1. SrPt5 [P6/mmm]: DFT (r2SCAN) average volume per atom 19 Å^3/atom [experiment: volume = 18.35 Å³/atom (diffraction)]